Computed values

Within r²SCAN, CrNbF6 (space group P4/mmm, No. 123) (spin-restricted) is found to have a lattice constant a of 3.971 Å, a lattice constant c of 7.808 Å, a density of 3.491 g/cm³ and a mean distance to the nearest neighbour of 1.966 Å. Co4Cu5Ni (space group P2/m, No. 10) (+1.6% uniaxial deformation along [100]) was studied in r²SCAN, where its lattice constant a equals 4.558 Å, its lattice constant b equals 2.432 Å, its lattice constant c equals 10.41 Å, its density equals 9.001 g/cm³, its mean distance to the nearest neighbour equals 2.429 Å and its shortest distance from Cu to its first shell of neighbours equals 2.432 Å. Ni4V2Ge5 (space group Ibam) was studied in r²SCAN, where its lattice constant a equals 6.981 Å, its lattice constant b equals 16.99 Å, its lattice constant c equals 5.050 Å, its density equals 7.758 g/cm³, its mean distance to the nearest neighbour equals 2.398 Å and its shortest distance from Ge to its first shell of neighbours equals 2.336 Å. Within r²SCAN, BaV3O8 (space group C2/m, No. 12) (biaxially strained by +1% in the (001) plane) is found to have a lattice constant a of 8.826 Å, a lattice constant b of 5.576 Å, a lattice constant c of 7.477 Å, a density of 3.778 g/cm³, a mean distance to the nearest neighbour of 1.809 Å and a shortest distance from V to its first shell of neighbours of 1.662 Å. As measured, BeP2 (phase not stated) has a density of 2.49 g/cm³. Within HSE06, BeP2 (space group P21/c, No. 14) is found to have a lattice constant a of 8.174 Å, a lattice constant b of 6.856 Å, a lattice constant c of 7.049 Å, a density of 2.444 g/cm³, a mean distance to the nearest neighbour of 2.142 Å and a β of the conventional cell of 102.4 °. Ag5Au2 (space group I4/mmm, No. 139) was studied in r²SCAN, where its lattice constant a equals 2.882 Å, its lattice constant c equals 29.23 Å, its density equals 12.77 g/cm³, its mean distance to the nearest neighbour equals 2.882 Å, its shortest distance from Au to its first shell of neighbours equals 2.882 Å and its longest distance from Au to its first shell of neighbours equals 2.955 Å. SrSn2Se3 (space group Immm) (+2.4% uniaxial strain along [010]) was studied in HSE06, where its lattice constant a equals 4.318 Å, its lattice constant b equals 6.248 Å, its lattice constant c equals 12.99 Å, its density equals 5.327 g/cm³, its mean distance to the nearest neighbour equals 3.039 Å and its shortest distance from Se to its first shell of neighbours equals 3.021 Å. In experiments on C10HgMn2O10 (P-1), a = 6.325 Å (single crystal, single-crystal X-ray diffraction, on the paper's own axes). Within r²SCAN+rVV10, C10HgMn2O10 (space group P-1, No. 2) (pressure: 1.5 GPa) is found to have a lattice constant a of 5.903 Å, a lattice constant b of 5.954 Å, a lattice constant c of 9.022 Å, a density of 3.139 g/cm³, a mean distance to the nearest neighbour of 1.265 Å and a shortest distance from O to its first shell of neighbours of 1.144 Å. Within r²SCAN, Ti5Ge (space group P-62m, No. 189) is found to have a lattice constant a of 4.997 Å, a lattice constant c of 4.575 Å, a density of 5.235 g/cm³ and a mean distance to the nearest neighbour of 2.764 Å. Within r²SCAN+rVV10, Ti2SiPTe2 (space group P-4m2, No. 115) is found to have a lattice constant a of 3.518 Å, a lattice constant c of 9.791 Å, a density of 5.617 g/cm³ and a mean distance to the nearest neighbour of 2.642 Å. BaLaNiBiO6 (space group Cm, No. 8) was studied in GGA-PBEsol, where its lattice constant a equals 9.841 Å, its lattice constant b equals 5.721 Å, its lattice constant c equals 5.805 Å, its density equals 7.874 g/cm³, its mean distance to the nearest neighbour equals 2.078 Å and its β of the conventional cell equals 124.3 °. Within HSE06+D3, PF3 (space group P63mc, No. 186) (pressure: 4 GPa) is found to have a lattice constant a of 5.319 Å, a lattice constant c of 4.465 Å, a density of 2.670 g/cm³ and a mean distance to the nearest neighbour of 1.575 Å. Within HSE06, Ag2CdZn3Ga2S8 (space group P1, No. 1) (pressure: 6 GPa) is found to have a lattice constant a of 6.298 Å, a lattice constant b of 6.532 Å, a lattice constant c of 7.759 Å, a density of 4.787 g/cm³, a mean distance to the nearest neighbour of 2.292 Å and a shortest distance from Ag to its first shell of neighbours of 2.452 Å. Within r²SCAN, Sc4CdCu2Zn (space group R-3m, No. 166) (biaxially strained by +1.5% in the (0001) plane) is found to have a lattice constant a of 4.789 Å, a lattice constant c of 22.95 Å, a density of 5.296 g/cm³, a mean distance to the nearest neighbour of 2.817 Å, a shortest distance from Cd to its first shell of neighbours of 2.955 Å and a longest distance from Cd to its first shell of neighbours of 3.339 Å. TiS5 (space group Cmcm, No. 63) was studied in r²SCAN+D3(BJ), where its lattice constant a equals 3.341 Å, its lattice constant b equals 12.74 Å, its lattice constant c equals 11.31 Å, its density equals 2.870 g/cm³ and its mean distance to the nearest neighbour equals 2.245 Å. Within r²SCAN, HfZrNi8As4 (space group Cmmm, No. 65) (biaxially strained by -2% in the (100) plane) is found to have a lattice constant a of 10.13 Å, a lattice constant b of 9.734 Å, a lattice constant c of 3.648 Å, a density of 9.595 g/cm³, a mean distance to the nearest neighbour of 2.370 Å and a shortest distance from Ni to its first shell of neighbours of 2.288 Å.